Calculated properties

compound & space group & lab value & theory & isotropic modulus of rigidity [GPa] & aggregate Young's modulus [GPa] & isotropic transverse contraction ratio & C$_{11}$ [GPa] & C$_{12}$ [GPa] & C$_{13}$ [GPa] \\
\hline
CoPt$_{3}$ & Pm$\bar{3}$m & C11 = 297 GPa (L12 ordered (Cu3Au type), single crystal, 300 K, inelastic neutron scattering) & r²SCANh & 94.5 & 250 & 0.326 & 329 & 195 & 195 \\
LiIn & Fd-3m & C11 = 55.89 GPa (single crystal, 293 K, ultrasonic), C12 = 41.69 GPa (single crystal, 293 K, ultrasonic) & HSEsol & 23.1 & 58.8 & 0.271 & 55.1 & 36.7 & 36.7 \\
terbium vanadate & I4$_{1}$/amd & C11 = 240 GPa, C12 = 55 GPa & MS2 & 50.0 & 134 & 0.341 & 246 & 52.9 & 93.9 \\
perovskite neodymium scandate & - & - & PBE0 & 89.9 & 230 & 0.280 & 294 & 117 & 128 \\
cubic perovskite strontium germanate & - & - & revPBE & 109 & 263 & 0.200 & 256 & 91.1 & 91.1 \\
cubic Laves phase lanthanum dialuminide & Fd$\bar{3}$m & C11 = 144 GPa & B3LYP & 39.8 & 98.8 & 0.241 & 133 & 28.8 & 28.8 \\
CaIrO3 & Cmcm & - & AM05 & 71.6 & 188 & 0.315 & 382 & 97.4 & 70.7 \\
zirconium dodecaboride & Fm$\bar{3}$m & C11 = 443 GPa (low-temperature measurement), C12 = 129 GPa (low-temperature measurement) & rev-vdW-DF2 & 206 & 478 & 0.161 & 437 & 134 & 134 \\
cubic SrF2 & Fm-3m & shear modulus = 34.6 GPa (fluorite, 300 K, Hill average of single-crystal constants, ultrasonic pulse), Young's modulus = 88 GPa (298 K), Poisson's ratio = 0.29, C11 = 123.5 GPa (fluorite, single crystal, 300 K, ultrasonic), C12 = 42.98 GPa (300 K, ultrasonic pulse-echo) & HSEsol & 36.9 & 95.5 & 0.292 & 132 & 49.0 & 49.0 \\
scheelite-type lead tungstate & - & - & B3LYP & 23.3 & 62.5 & 0.343 & 99.9 & 59.1 & 48.7 \\
antifluorite magnesium germanide & - & shear modulus = 46.8 GPa (Voigt average from measured stiffnesses), C11 = 117.9 GPa (sound velocities), C12 = 23 GPa (sound velocities) & vdW-DF-cx & 44.5 & 103 & 0.164 & 112 & 20.9 & 20.9 \\
MAX-phase CGeV$_{2}$ & - & - & r²SCAN+D4 & 111 & 281 & 0.268 & 308 & 136 & 153 \\